DFT results

LaCu₂Si₂(100) slab (I4/mmm), d_slab = 8.2 Å | r2SCAN+rVV10 (remark: doubtful: it includes the strain energy of another functional's geometry) | surface energy γ: 1.75 J m⁻²
YInSSe2 (R3m), sheet, 2 layers | PBE+D3(BJ) | me*: 0.47 mₑ
stishovite (SiO₂), V(O)⁰ defect, (001) biaxial strain ε = -3.6%, 24-atom cell, Si-rich limit | DFT-r2SCAN (remark: doubtful: it includes the strain energy of another functional's geometry) | formation energy: 2.64 eV
ordered Hf₀.₅Zr₀.₅Si₀.₅Ge₀.₅O₄ (I4̄), Nb(Zr) defect, on 1 of 4 sublattice sites | DFT-r2SCAN | net magnetic moment of the simulation cell (spin only): 1 Bohr magnetons | highest spin magnetic moment among all atomic sites: 0.576 Bohr magnetons
ordered InAs₀.₂₅P₀.₅Sb₀.₂₅ (P4̄2m) | LAK | volume per atom: 30.0 Å³ per atom
TiVGe₂Si₂(100) slab (C2), d_slab = 8.3 Å | DFT-r2SCAN (remark: doubtful: it includes the strain energy of another functional's geometry) | surface energy γ: 1.63 J m⁻²
ordered In₀.₇₅Ga₀.₂₅Te₀.₅Se₀.₅(100) slab (C2), d_slab = 4.1 Å | MACE-MPA-0 (machine-learned potential) | surface energy γ: 0.14 J m⁻²
ordered Sn₀.₅Si₀.₅O₂ (Cmmm) | HSE06@PBE | computed minimum direct band gap: 3.681 eV
ZrTi2 (P-6m2), (11-20) surface, 4.7 Å film | DFT-PBEsol | density of states within about 0.2 eV of the Fermi energy: 1.712 states/eV per atom
CsCl-type SmCd(110) slab, d_slab = 5.4 Å | DFT-PBEsol | surface energy γ: 0.78 J m⁻²
TiNbGe₂Si₂(100) slab (C2), d_slab = 8.5 Å | DFT-PBE (remark: doubtful: it includes the strain energy of another functional's geometry) | surface energy γ: 1.64 J m⁻²
GaAlNAs (P3m1), V(As)⁰ defect (next to 1 Al and 3 Ga), 32-atom host supercell, chemical potentials taken from the elemental phases | DFT-PBE | formation energy: 1.19 eV
TaN (P-62m), (10-10) surface, 16.5 Å film | DFT-PBEsol (remark: doubtful: the k-mesh, or the interpolation on it, may be too coarse) | density of states within about 0.2 eV of the Fermi energy: 0.249 states/eV per atom
RuIn₂ (Fddd), V(In)⁰ defect, cell size N_atoms = 24 | DFT-r2SCAN | density of states within about 0.4 eV of the Fermi energy: 0.710 states/eV per atom
C15 YIr₂, Hf(Y) defect, on 1 of 8 sublattice sites | MS2 (remark: doubtful: it includes the strain energy of another functional's geometry) | substitution energy E_sub: 0.50 eV
ScIn₃Si₄O₁₄ (C2) | DFT-r2SCAN (remark: doubtful: it includes the strain energy of another functional's geometry) | alloy formation enthalpy from the C2/m parent compounds In₂Si₂O₇ and Sc₂Si₂O₇: 1.957 meV atom⁻¹
MgPdO₂ (R3̄m) | DFT-PBEsol | lattice constant a: 3.070 Å | length of lattice vector c: 15.19 Å | mass density: 6.539 g/cm³ | mean nearest-neighbour distance: 2.135 Å | smallest interatomic separation: 2.088 Å
vacancy-ordered double perovskite Cs₂SnCl₆ (Fm3̄m) | DFT-PBE | volume per atom: 34.9 Å³ per atom [measured: volume = 30.77 Å³/atom (diffraction)]
MnBi₂S₂Te₂ (R3m), Sn(Bi) defect (next to 6 S), 25% Sn doping | rev-vdW-DF2 | net magnetic moment of the simulation cell (spin only): 9.041 Bohr magnetons | highest spin magnetic moment among all atomic sites: 4.125 Bohr magnetons
CdCl2 (R-3m), sheet, 2 layers | DFT (LDA) | E_vac − E_CBM: 4.67 eV
CaSb2 (P21/m) | PET-OMat-S (machine-learned potential) | volume per atom: 29.1 Å³ per atom
ordered AlTe₀.₂₅Se₀.₅S₀.₂₅ (P3m1), Sn(Al) defect (site 4 of 4), with 6.25% tin and +0.75% equibiaxial strain parallel to (0001) in the ordered crystal's frame | PBE+D3(BJ) | lattice constant a: 3.799 Å | length of lattice vector c: 16.25 Å | average nearest-neighbor distance at the 4-coordinate dopant site: 2.677 Å | relative change in volume per atom: 0.032 %
ordered Sn₀.₅GeSi₁.₅N₄ (Pm), V(Si)⁰ defect (site 3 of 3), cell size N_atoms = 28 | DFT-PBEsol (remark: doubtful: the moment doesn't fit the electron count, so bands are partly filled on this k-mesh) | net magnetic moment of the simulation cell (spin only): 2.717 Bohr magnetons | highest spin magnetic moment among all atomic sites: 0.498 Bohr magnetons
L21 VCo₂Sn, Pb(Sn) defect, on 1 of 8 sublattice sites | DFT-PBEsol | density of states within about 0.4 eV of the Fermi energy: 0.931 states/eV per atom | net magnetic moment of the simulation cell (spin only): 23.73 Bohr magnetons | highest spin magnetic moment among all atomic sites: 1.041 Bohr magnetons